Calculated properties

formula, space group, system, method, remark, result, lab value
potassium aluminium tetrafluoride, -, "(100) thin film, about 7 Å thick, orientation given in the ordered crystal's axes, with hydrogen in place of the outermost fluorine", r2SCAN, -, calculated energy gap 6.42 eV, -
NbSTe, R3m, "2D sheet, number of layers: 2", rev-vdW-DF2, -, density of states within about 0.2 eV of the Fermi energy 1.112 states/eV per atom, -
RuNiSi2, P2_1, "Zn_Ni center, doped at 1 in 8, biaxially strained by -2% in the (001) plane", PBEsol, -, cell length a 4.467 angstrom; b lattice parameter 4.510 angstrom; lattice constant c 4.692 angstrom; average bond length at the dopant site (13 nearest neighbors) 2.642 angstrom; atomic volume change ΔΩ/Ω0 0.843 %, -
ordered Sn0.5Si0.5O2, Cmmm, -, HSE06@PBE, -, calculated largest energy gap near the Fermi level 3.667 eV; calculated highest occupied to lowest unoccupied eigenvalue gap 3.667 eV, -
TaNbRu2, P4/mmm, "(110) surface, 8.6 Å film", PBEsol, -, density of states within about 0.2 eV of the Fermi energy 0.945 states/eV per atom, -
Ir2Se3, Pbcn, "(010) surface, 6.3 Å film", PBE, -, vacuum work function 5.03 eV, -
ordered Ti0.5Zr0.5O2, P-42_1m, "(100) surface, t_film = 7.2 Å", PBE, -, calculated energy gap 2.55 eV, "bulk Ti0.5Zr0.5O2 (alloy, Pbcn): band gap = 3.65 eV (diffuse reflectance at room temperature)"
ordered AuBr0.5Cl0.5, I-4m2, -, PBE+D3(BJ), -, V/N 26.3 Å3/atom, -
ordered Sc0.75In0.25N, R-3m, -, PBE, doubtful, effective mass of electrons 0.44 m_0, -
rock-salt MgSe, Fm-3m, "(001) surface, 16.3 Å film", revPBE, -, surface energy per unit area 0.24 J/m², -
beta-trisilicon tetranitride, -, "(0001) surface, t_film = 7.3 Å", PBE0@PBE, -, "calculated direct gap Eg,dir 4.015 eV", "bulk Si3N4 (c (cubic), Fd-3m): band gap = 4.8 eV"
Sn2GeW3O15, Cm, -, PBEsol, doubtful, orientationally averaged effective hole mass (harmonic average) 4.481 m_0, -